| Crystal | Method | Volume [Å³/atom] | measured |
|---|---|---|---|
| α-NaS | PET-OMat-S (machine-learned potential) | 23 | NaS (R-3m): volume 26.23 Å³/atom (diffraction) |